Relaxed structures from a DFT study of GaAs (F-43m) with Y on 3.12% of the Ga sites (6.9×10²⁰ cm⁻³); periodic array of neutral dopants, at the undoped r2SCAN lattice

They can include metastable forms, forms that only their symmetry keeps from distorting, and reference structures, such as a clean host or a free molecule. Many lattices were held, and may come from another functional.

A doped cell (32 As, 31 Ga and 1 Y atoms), relaxed in r2SCAN on the undoped crystal's lattice:
64
Lattice="11.336 0 0 0 11.336 0 0 0 11.336" pbc="T T T"
Y 11.335 0 0
Ga 2.883 2.877 0.009
Ga 5.668 5.666 -0.001
Ga 8.456 8.451 0.008
As 7.086 1.415 1.414
As 9.921 4.247 1.415
As 4.278 4.276 1.424
As 1.418 7.085 1.416
As 7.06 7.055 1.425
As 4.252 9.917 1.416
As 1.565 1.559 1.561
As 9.774 9.77 1.56
Ga 5.674 2.832 2.832
Ga 2.835 5.672 2.833
Ga 8.505 5.66 2.832
Ga 5.665 8.5 2.833
Ga 2.884 0.007 2.879
Ga 0.011 2.877 2.878
Ga 11.328 8.453 2.879
Ga 8.456 11.325 2.876
As 9.92 1.415 4.247
As 7.088 4.248 4.25
As 1.419 9.917 4.248
As 4.279 1.424 4.276
As 1.424 4.277 4.275
As 4.252 7.084 4.25
As 9.912 7.057 4.276
As 7.059 9.912 4.275
Ga 2.834 2.833 5.67
Ga 8.505 2.831 5.663
Ga 0.002 5.668 5.668
Ga 5.671 5.666 5.666
Ga 2.835 8.501 5.663
Ga 8.503 8.503 5.67
Ga 0.001 11.333 5.664
Ga 5.669 11.335 5.668
As 1.417 1.415 7.083
As 7.061 1.423 7.058
As 4.252 4.249 7.083
As 9.912 4.277 7.058
As 1.427 7.057 7.059
As 7.087 7.085 7.083
As 4.278 9.91 7.06
As 9.922 9.916 7.084
Ga 8.458 0.005 8.452
Ga 5.665 2.832 8.5
Ga 11.328 2.878 8.452
Ga 2.836 5.659 8.502
Ga 8.503 5.672 8.501
Ga 0.011 8.453 8.457
Ga 5.675 8.5 8.502
Ga 2.879 11.326 8.455
As 9.775 1.56 9.77
As 1.562 9.773 9.774
As 4.251 1.416 9.917
As 1.418 4.245 9.918
As 7.059 4.276 9.91
As 4.277 7.057 9.911
As 9.921 7.083 9.919
As 7.089 9.917 9.918
Ga 8.457 2.877 11.324
Ga 0.003 5.664 11.335
Ga 2.881 8.454 11.327
Ga 5.669 11.333 11.333
